DFT results

Q: What does PET-OMat-S (machine-learned potential) give for cesium (#225)?
A: The structural energy difference ΔE relative to the bcc phase is -6.97 meV atom⁻¹.

Task: estimate the SevenNet-l3i5+D3(BJ) (machine-learned potential) result for ordered GaSe0.75S0.25 (#6) (remark: without LO-TO splitting).
Answer: highest phonon wavenumber at q = 0 (without LO–TO splitting) 299 cm-1
Experiment gives GaSe0.75S0.25 (alloy, P-6m2) a highest zone-centre phonon of 324.9 cm⁻¹ (300 K, Raman scattering).

Q: What does SevenNet-l3i5 (machine-learned potential) give for Cd2TiO4 (#55)?
A: The atomic volume is 12.4 Å³ per atom.

Q: What does PBEsol give for RhPtCo3Al10 (#6)?
A: The ⟨d⟩ from the Co site to its 10 NNs is 2.494 angstrom.

Q: What does rev-vdW-DF2 give for ordered Ge0.2Si0.8C (#160) (at 6 GPa)?
A: The calculated energy gap is 0.00 eV.

Task: estimate the HSEsol result for Al3InP4 (P-43m).
Answer: calculated energy gap 2.33 eV

Task: estimate the PBE+D3(BJ) result for ordered Hf0.5Ti0.5Cl4 (#3).
Answer: enthalpy of formation -1.80 eV atom⁻¹

Task: estimate the PBE result for GeSi2N4 (Pm) (+1.5% uniaxial strain along [010], other dimensions held) (remark: doubtful).
Answer: strain energy E_s 3.527 meV atom⁻¹